Ag4SrSb2 (R-3m): theory against experiment

Lattice constant c
- calculated, DFT-PBE: 25.39 Å
- calculated, DFT-r2SCAN: 25.35 Å
- calculated, DFT-PBEsol: 24.84 Å
- expt.: 25.029 Å (trigonal CaCu4P2-type, hexagonal setting, X-ray diffraction)

Volume
- calculated, SevenNet-0 (machine-learned potential): 23.9 Å³/atom
- calculated, DFT-PBE: 23.92 Å³/atom
- calculated, MS-B86bl: 23.51 Å³/atom
- calculated, vdW-DF-cx: 22.6 Å³/atom
- calculated, PET-OMat-S (machine-learned potential): 23.97 Å³/atom
- calculated, HISS: 23.77 Å³/atom
- calculated, revPBE: 25.01 Å³/atom
- calculated, SevenNet-l3i5 (machine-learned potential): 24.12 Å³/atom
- calculated, r²SCAN+SOC: 23.55 Å³/atom
- calculated, DFT-HSE06: 23.78 Å³/atom
- calculated, DFT-r2SCAN: 23.55 Å³/atom
- calculated, DFT-PBEsol: 22.46 Å³/atom
- calculated, rev-vdW-DF2: 23.13 Å³/atom
- calculated, MACE-MPA-0 (machine-learned potential): 23.93 Å³/atom
- expt.: 23.19 Å³/atom (295 K, diffraction)

Lattice constant a
- calculated, DFT-r2SCAN: 4.749 Å
- calculated, DFT-PBEsol: 4.682 Å
- calculated, DFT-PBE: 4.785 Å
- expt.: 4.74 Å (trigonal CaCu4P2-type, hexagonal setting, X-ray diffraction)